Computed values

crystal, symmetry, system, method, remark, formation energy from the elements [eV/atom], experimental value
V4CaNa2O12, P4/nbm, -, DFT-PBEsol, -, -2.52, -
BaPbZr2O6, Pmm2, -, revTPSS, -, -2.94, -
WNbTe4, Pmn21, -, DFT-PBEsol, -, -0.30, -
InCo2ZrSc, Cmmm, -, DFT-PBEsol, doubtful: it includes the strain energy of another functional's geometry, -0.32, -
rocksalt AlN, -, -, PBE+D3(BJ), doubtful: it includes the strain energy of another functional's geometry, -1.34, "AlN (P63mc): formation enthalpy -318 kJ/mol (298 K, Kubaschewski thermochemical tables)"
MoZrCN, P3m1, -, PET-OMat-S (machine-learned potential), -, -0.75, -
TiNb2MnP2, Pmn21, -, r2SCAN+rVV10, doubtful: it includes the strain energy of another functional's geometry, -0.95, -
ZnPdMg4, C2/m, -, PET-OMat-S (machine-learned potential), -, -0.30, -
C54-TiSi2, -, -, DFT (r2SCAN), doubtful: it includes the strain energy of another functional's geometry, -0.52, formation enthalpy -42.9 kcal/mol (298 K)
FeB4, Pnnm, -, DFT-PBEsol, -, -0.23, -
Al5AsSb4, R3m, -, r2SCAN+D3(BJ), doubtful: it includes the strain energy of another functional's geometry, -0.26, -
NiFeGeSi, P21, -, SevenNet-0 (machine-learned potential), -, -0.35, -
Ga2Zr3Hf, Fmm2, -, PET-OMAD-S (machine-learned potential), -, -0.49, -
SiGeO4, P21/c, -, TPSS, doubtful: it includes the strain energy of another functional's geometry, -2.20, -
Sc3BiO4Se2, Amm2, -, DFT (r2SCAN), doubtful: it includes the strain energy of another functional's geometry, -2.61, -
CdMgS2, R-3m, -, LAK, doubtful: it includes the strain energy of another functional's geometry, -1.20, -
Fe2O3, R-3c, -, r2SCAN+rVV10, doubtful: it includes the strain energy of another functional's geometry, -1.33, "Fe2O3 (α, R-3c): formation enthalpy -825.5 kJ/mol (298 K)"
WSSe, P-3m1, -, PET-MAD-S 1.6+D3(BJ) (machine-learned potential), -, -0.81, -
Sn2ZrS6, C2/m, "2D sheet, 1 ML", MACE-MPA-0+D3(BJ) (machine-learned potential), -, -0.78, -
In2CO, P3m1, -, DFT-PBE, -, -0.08, -
Pt2SnS6, C2/m, -, rev-vdW-DF2, -, -0.50, -
HgPbSe2, R3m, "2D sheet, 1 ML", MACE-MPA-0+D3(BJ) (machine-learned potential), -, -0.10, -
NiCoFe2, Pmma, -, DFT-PBEsol, -, 0.01, -
2H-TaS2, P63/mmc, "sheet, 1 layer", PET-OMat-S (machine-learned potential), doubtful: it includes the strain energy of another functional's geometry, -1.06, -